Calculated properties

| Formula | Space group | System | Theory | Remark | Result | experiment |
|---|---|---|---|---|---|---|
| ordered Hg$_{0.5}$Zn$_{0.5}$Se$_{0.5}$Te$_{0.5}$ | P3m1 | (11-20) surface plane, 10.7 Å film | HSE | - | theoretical smallest direct gap 1.473 eV | - |
| Mn$_6$CN$_2$ | P-31m | Cl substituting for N, 1 in 6 | MACE-MPA-0 (machine-learned potential) | - | substitution energy 3.5 eV | - |
| ordered In$_{0.5}$Ga$_{0.5}$As$_{0.5}$Sb$_{0.5}$ | P3m1 | (11-20) surface plane, 4.3 Å film | MACE-MPA-0 (machine-learned potential) | - | surface energy 0.4 J/m2 | - |
| SrLa2Cu6 | P6/mmm | (10-10) surface, 12.8 Å film | r²SCAN | - | density of states within about 0.2 eV of the Fermi level 0.727 states/eV per atom | - |
| CaMg$_5$Y$_4$ | P4/mmm | - | HSE | - | density of states within about 0.4 eV of the Fermi level 0.767 states/eV per atom | - |
| Ti4N4SO | Cm | - | r2SCAN+D3(BJ) | - | electron effective mass 1.02 m_e | - |
| MgNi$_2$Si$_2$ | I4/mmm | (100) surface plane, 5.7 Å film | HSE12s | - | theoretical band gap 0.0 eV | - |
| Sr$_2$CuOsO$_6$ | I4/m | (100) surface plane, 5.3 Å film | DFT-LDA | - | magnetic moment 0.0 μB/atom | - |
| Ta$_2$Co | I4/mcm | W substituting for Ta, 1 in 16 | r²SCAN | - | density of states within about 0.4 eV of the Fermi level 0.861 states/eV per atom | - |
| SrScIn | P4/nmm | (100) surface, 7.4 Å film | HSE | doubtful: it includes the strain energy of another functional's geometry | surface energy 0.9 J/m2 | - |
| TaCo$_3$ | P6$_3$/mmc | Cu substituting for Co, 1 in 18 | GGA-PBEsol | doubtful: the average over energy may be far from the value at the Fermi level itself, and can even change the other way | density of states within about 0.4 eV of the Fermi level 1.032 states/eV per atom | - |
| SrAg$_2$GaS$_4$ | - | slab model of the (100) surface, about 10 Å thick (on the ordered crystal's own axes), with O for the outermost S | r²SCAN | - | work function 5.3 eV | - |
| Mg2TiGeN4 | Pmn21 | - | revTPSS | - | hole mass (harmonic mean over directions) 1.436 m_e | - |
| FeNiSe4 | C2/m | - | HSEsol | - | largest spin moment on one atom 2.677 μB | - |
| HfNi$_2$As$_2$ | P-3m1 | - | GGA-PBEsol | - | lowest optical phonon at the zone centre (negative if imaginary) 88.88 cm⁻¹ | - |
| Pb$_4$SnS$_3$Se$_2$ | Imm2 | Bi substituting for Pb (site 4 of 4), 1 in 12 | DFT-LDA | - | theoretical gap between filled and empty levels 0.000 eV | - |
| Sc$_4$SbTe$_3$ | I4/mmm | (100) surface plane, 5.8 Å film | GGA-PBEsol | doubtful | density of states within about 0.2 eV of the Fermi level 0.687 states/eV per atom | - |
| Y$_3$C$_2$ | - | slab model of the (11-20) surface, about 7 Å thick | r²SCAN | - | density of states within about 0.2 eV of the Fermi level 0.365 states/eV per atom | - |
| ordered HfSnS$_{3.5}$Se$_{0.5}$ | P3m1 | neutral Sn vacancy (next to 3 S and 3 Se), 36-atom cell, from the pure elements | HSE06+D3(BJ) | doubtful: it includes the strain energy of another functional's geometry | formation energy 3.2 eV | - |
| Hf$_2$Zn | I4/mmm | (100) surface plane, 11.2 Å film | r²SCAN | - | density of states within about 0.2 eV of the Fermi level 0.928 states/eV per atom | - |
| FeCo$_3$Ni$_4$ | R3m | - | PET-OMat-S (machine-learned potential) | - | elastic constant C44 63.47 GPa; Poisson's ratio (Hill average) 0.303; longitudinal speed of sound in a polycrystal 5.680 km/s; transverse speed of sound in a polycrystal 3.020 km/s; elastic Debye temperature 453.1 K | - |
| TaMo15 | Pm-3m | W substituting for Mo (site 2 of 4), 1 in 30 | GGA-PBEsol | - | density of states within about 0.4 eV of the Fermi level 0.600 states/eV per atom | - |
| Y$_2$CBr$_2$ | R-3m | isolated sheet, 3 layers | HSE06+D3 | - | electron effective mass 0.37 m_e | - |
| Sr$_3$V$_2$O$_8$ | C2 | (100) surface plane, 4.4 Å film | r²SCAN | - | ionization potential 5.6 eV | - |
| La$_3$Fe$_2$Sn$_7$ | P2/m | Ba substituting for La (next to 4 Fe and 10 Sn), 1 in 6 | WC | doubtful: it includes the strain energy of another functional's geometry | substitution energy 0.4 eV | - |
| V$_2$Mo | I4/mmm | (110) surface plane, 10.6 Å film | DFT-LDA | - | theoretical band gap 0.0 eV | - |
| GdCrO4 | I41/amd | - | PBEsol+SOC | - | magnetic moment 1.3 μB/atom | saturation moment per atom 1.312 μB (powder, 4 K, SQUID magnetometry at 9 T) |
| CsO2Cl | Cmcm | (100) surface, 6.5 Å film | HSE | - | theoretical band gap 4.3 eV | - |
| MgCu$_2$In$_2$S$_5$ | Cm | (010) surface plane, 5.9 Å film | HLE16 | - | work function 5.8 eV | - |
| ordered Sn$_{0.1875}$Ge$_{0.0625}$Si$_{0.75}$ | Cm | In substituting for Sn (next to 3 Si and 1 Sn), 1 in 9 | MACE-MPA-0 (machine-learned potential) | - | substitution energy 0.4 eV | - |
| ordered InP$_{0.375}$As$_{0.625}$ | R3m | neutral In vacancy (site 5 of 8), 48-atom cell, from the pure elements | r²SCAN | - | formation energy 4.0 eV | - |
| ScGeTe | - | slab model of the (100) surface, about 10 Å thick (on the ordered crystal's own axes), with Se for the outermost Te | HSE | doubtful | density of states within about 0.2 eV of the Fermi level 0.258 states/eV per atom | - |